compound  symmetry  measured  theory  volume [Å³/atom]
GaY3O6  Cmc21  -  r²SCAN+rVV10  13
hexagonal delafossite copper scandium oxide  -  volume 12.79 Å³/atom (300 K, diffraction)  r²SCAN  13
ScLaNaSbO6  Pc  -  r²SCAN  13
BiGaO3  Pcca  -  HSE06+D3  14
Sn2Ba3O7  I4/mmm  -  r²SCANh  15
Al2AuY  Cmcm  -  r²SCAN  19
In3GaTe4  I-42m  -  r²SCAN+rVV10  31
NbZrO4  C2/m  -  r²SCAN  14
InCuSeS  I212121  -  r²SCANh  23
NbInO3  R-3  -  HSE  19
beta-nickelous oxalate  -  -  r²SCAN+U  10
ZnNi3Ce2Si4  P-4m2  -  r²SCAN  16
AuCdCuSiSe4  I-4  -  r²SCAN  24
PdRu3Nd2  R-3m  -  r²SCAN  19
SnHgBa  P63/mmc  volume 33.17 Å³/atom (diffraction)  GGA-PBEsol  33
CoNbAs  Pnma  -  r²SCAN  14
AlInSb2  P-4m2  -  HSE  32
bismuth tungsten oxide  C2/m  volume 14.40 Å³/atom (diffraction)  r²SCAN+rVV10  14
Bi4InBa4  P42/nmc  -  r²SCAN  44
Ca5P8  C2/m  -  r²SCAN  22
nickel(II) selenate  Cmcm  volume 11.58 Å³/atom (diffraction)  r²SCAN  12
SnSr6O8  Fm-3m  -  HSE  17
Ag2Pt  P-3m1  -  r²SCAN  16
MoZrP  P-62m  -  r²SCAN  16
CrB-type ScSi  Cmcm  -  r²SCAN  18
Bi3CuTi5  P63/mcm  -  revTPSS  18
ZnCu2GeTe2S2  Fmm2  -  r²SCAN+rVV10  22
HfTi2N  C2/m  -  r²SCAN  15
ScSbS3  Pnma  -  r²SCAN+rVV10  23
Ba3TaSb3O  Pnma  -  r²SCAN+rVV10  36
Ta2AgTe4  Pm  -  r²SCAN+rVV10  26
spinel zinc indate  Fd-3m  -  r²SCAN+rVV10  13